We ran r2SCAN on anti-PbCl2-type cesium selenide and found that its lattice constant a is 8.920 Å, its lattice constant b is 5.559 Å, its lattice constant c is 10.88 Å, its density is 4.246 g/cm³, its mean distance to the nearest neighbour is 3.578 Å and its shortest distance between two atoms is 3.535 Å. Experiment gives Cs2Se (phase not stated) a density of 4.39 g/cm³ (pycnometric). When an Al atom occupying an In lattice site (AlIn) in rhombohedral LiInTi2O6 (space group R3) (1 in 4) is calculated with PBEsol, the lattice constant a is 5.074 Å, the lattice constant c is 14.06 Å, the mean distance from the doped site to its 6 nearest neighbours is 1.968 Å and the change in volume per atom is -2.791 %. We ran PBE on rhombohedral Ge5Si (space group R3) and found that its lattice constant a is 6.969 Å and its lattice constant c is 19.90 Å. We ran PBE+D3(BJ) on a Te atom occupying a Br lattice site (TeBr) in CdI2-type magnesium bromide (under -0.5% of biaxial strain in the (0001) plane, 1 in 18) and found that its lattice constant a is 3.795 Å, its lattice constant c is 6.396 Å, its mean distance from the doped site to its 3 nearest neighbours is 2.886 Å and its change in volume per atom is 1.809 %. We ran r2SCAN on a Rb atom occupying a Cs lattice site (RbCs) in monoclinic Cs2MnTe2 (space group C2/c) (1 in 12) and found that its lattice constant a is 10.72 Å, its lattice constant b is 15.36 Å, its lattice constant c is 7.151 Å, its mean distance from the doped site to its 10 nearest neighbours is 3.995 Å and its change in volume per atom is -0.775 %. When an Al atom occupying a Ga lattice site (AlGa) in hexagonal Co3Ga (space group P6_3/mmc) (1 in 6) is calculated with PBEsol, the lattice constant a is 5.005 Å, the lattice constant c is 4.044 Å, the mean distance from the doped site to its 12 nearest neighbours is 2.496 Å and the change in volume per atom is -0.075 %. When a P atom occupying a Te lattice site (PTe) in tetragonal InTe (indium monotelluride) (space group I4/mmm) (under +1% of biaxial strain in the (001) plane, 25% P) is calculated with LDA, the lattice constant a is 4.341 Å, the lattice constant c is 5.775 Å, the mean distance from the doped site to its 6 nearest neighbours is 2.942 Å and the change in volume per atom is -4.910 %. When LN-type zinc metastannate is calculated with PBEsol, the lattice constant a is 5.286 Å and the lattice constant c is 14.02 Å. In experiments on ZnSnO3 (R3c), a = 5.262, c = 14.003 Å (powder). When a Ba atom occupying a K lattice site (BaK) in rhombohedral KBr (potassium bromide) (space group R-3m) (under -2.4% of biaxial strain in the (111) plane, 25% Ba) is calculated with PBE, the lattice constant a is 4.611 Å, the lattice constant c is 12.37 Å and the mean distance from the doped site to its 6 nearest neighbours is 3.367 Å. When trigonal BiTe (bismuth monotelluride) (space group P-3m1) is calculated with PBE+D3(BJ), the lattice constant a is 4.415 Å and the lattice constant c is 23.82 Å. In the lab, it shows a = 6.47 Å (298 K). When rhombohedral Ga3B2As4Sb (space group R3m) is calculated with PBE, the lattice constant a is 3.871 Å, the lattice constant c is 48.12 Å, the density is 5.204 g/cm³, the mean distance to the nearest neighbour is 2.290 Å and the shortest distance between two atoms is 2.082 Å. We ran PBE on trigonal ordered ZnS0.5Se0.5 (space group P3m1) and found that its lattice constant a is 3.948 Å, its lattice constant c is 6.484 Å, its density is 4.587 g/cm³, its mean distance to the nearest neighbour is 2.391 Å and its shortest distance between two atoms is 2.360 Å. We ran PBE on trigonal ordered GaP0.5As0.5 (space group P3m1) and found that its lattice constant a is 3.964 Å, its lattice constant c is 6.535 Å, its density is 4.582 g/cm³, its mean distance to the nearest neighbour is 2.414 Å and its mean distance from Ga to its 4 nearest neighbours is 2.436 Å. We ran r²SCAN+D3(BJ) on a P atom occupying a Se lattice site (PSe) (site 2 of 4) in monoclinic ordered Hf0.75Zr0.25Se2 (space group P2/m) (1 in 16) and found that its lattice constant a is 6.120 Å, its lattice constant b is 3.744 Å, its lattice constant c is 12.96 Å, its mean distance from the doped site to its 3 nearest neighbours is 2.525 Å and its change in volume per atom is -1.899 %. When a Ga atom occupying a Si lattice site (GaSi) (site 4 of 5) in trigonal Ge7Si5 (space group P3m1) (1 in 15) is calculated with r2SCAN, the lattice constant a is 3.920 Å, the lattice constant c is 19.49 Å, the mean distance from the doped site to its 4 nearest neighbours is 2.423 Å and the change in volume per atom is 0.322 %. When trigonal TaMoN2 (space group P-3m1) is calculated with PBEsol, the lattice constant a is 2.867 Å, the lattice constant c is 5.740 Å, the density is 12.39 g/cm³, the mean distance to the nearest neighbour is 2.186 Å and the shortest distance between two atoms is 2.181 Å. We ran r2SCAN on orthorhombic AlB3P2Sb2 (space group Cmm2) and found that its lattice constant a is 7.166 Å, its lattice constant b is 7.327 Å and its lattice constant c is 5.196 Å. We ran PBEsol on substitutional Si (SiC) in cubic C (carbon) (space group Fd-3m) (1 in 54) and found that its lattice constant a is 3.589 Å, its mean distance from the doped site to its 4 nearest neighbours is 1.726 Å and its change in volume per atom is 3.024 %. We ran LDA on dyscrasite (Ag3Sb) (space group Pmm2) (remark: doubtful: the k-mesh, or the interpolation on it, may be too coarse) and found that its lattice constant a is 3.240 Å, its lattice constant b is 4.592 Å and its lattice constant c is 4.920 Å. In the lab, it shows a = 3.008, b = 4.828, c = 5.214 Å (diffraction, on the paper's own axes). When Sn substituting for Ga (next to 1 Ga and 3 S) in InGa3Se2S2 (space group P3m1) (1 in 12) is calculated with PBE+D3(BJ), the lattice constant a is 3.791 Å, the lattice constant c is 15.89 Å, the mean distance from the doped site to its 4 nearest neighbours is 2.618 Å and the change in volume per atom is 1.817 %. When orthorhombic ordered Ta0.5Nb0.5As0.5P0.5 (space group Imm2) is calculated with PBE, the lattice constant a is 3.389 Å, the lattice constant b is 3.418 Å, the lattice constant c is 11.61 Å, the density is 9.380 g/cm³, the mean distance to the nearest neighbour is 2.563 Å and the shortest distance between two atoms is 2.532 Å. When monoclinic As2Se3 (arsenic triselenide) (space group C2/m) is calculated with PBE+D3(BJ), the lattice constant a is 13.20 Å, the lattice constant b is 3.745 Å, the lattice constant c is 9.259 Å, the density is 5.642 g/cm³, the mean distance to the nearest neighbour is 2.538 Å and the β of the conventional cell is 96.09 °. Experimentally, it has a = 13.37, b = 3.73, c = 9.31 Å (powder, diffraction, on the paper's own axes). Experimentally, As2Se3 (amorphous) has a density of 4.63 g/cm³. When a Sn atom occupying a Ga lattice site (SnGa) (site 4 of 4) in triclinic Ga2AlAs3 (space group P1) (1 in 8) is calculated with PBE, the lattice constant a is 4.128 Å, the lattice constant b is 7.124 Å, the lattice constant c is 10.85 Å, the mean distance from the doped site to its 4 nearest neighbours is 2.662 Å and the change in volume per atom is 3.229 %. We ran r2SCAN on an O atom occupying a N lattice site (ON) (site 1 of 4) in trigonal Ti3Mo3C2N4 (space group P3m1) (25% O) and found that its lattice constant a is 2.905 Å, its lattice constant c is 16.57 Å, its mean distance from the doped site to its 6 nearest neighbours is 2.184 Å and its change in volume per atom is -0.108 %.